Simulation summary

Formula, Symmetry, Functional, Formation energy from the elements [eV per atom], expt.
Al3Tl4Si3O12F, No. 218, r2SCAN, -2.62, -
LiAlO2, P41212, r2SCAN, -2.96, "formation enthalpy = -1190 kJ/mol (298 K, Kubaschewski's thermochemical tables)"
Al9Sc2Y, No. 164, r2SCAN, -0.45, -
Mg2Ca, No. 194, r2SCAN, -0.13, formation enthalpy = -38.911 kJ/mol (298 K)
CaSO4, No. 31, r2SCAN+rVV10, -2.41, "CaSO4 (anhydrite, Cmcm): formation enthalpy = -2.4779 eV/atom (298 K)"
PtPS, No. 60, rev-vdW-DF2, -0.53, -
Ba4Ca2Sn9O24, C2/m, r2SCAN, -2.30, -
TaCrO4, No. 13, r2SCAN+U, -2.88, -
NbTaCa2N4, No. 10, r2SCAN, -1.40, -
ZrSBr, No. 216, r2SCAN, -1.69, -
B2O3, Pbca, r2SCAN, -2.50, B2O3 (phase not stated): formation enthalpy = -1273.5 kJ/mol (298.15 K)
GaLiS2, No. 33, r2SCAN, -1.19, -
SnAg3, No. 221, r2SCAN+rVV10, 0.03, SnAg3 (Pmmn): formation enthalpy = -16.8 kJ/mol (298 K)
Ta2PbTlO5F3, No. 14, r2SCAN, -2.73, -
Al5Nb3O12, P63/m, r2SCAN, -2.96, -
ZnGeCl4, No. 14, HSE06, -1.04, -